At the r²SCAN level, RuMgO4 (P2/c, monoclinic) shows a mean atomic volume of 10.7 Å³/atom. According to r²SCAN+rVV10, Hf5Sc5Ge6 (Amm2, orthorhombic) has a mean atomic volume of 19.0 Å³/atom. According to r²SCAN, MoSi2-type Zr2Pd (I4/mmm) has a mean atomic volume of 20.0 Å³/atom. In experiments on Zr2Pd (I4/mmm), the volume is 19.87 Å³/atom (diffraction). According to r²SCAN+rVV10, HfSc8N6 (R-3, rhombohedral) has a mean atomic volume of 14.0 Å³/atom.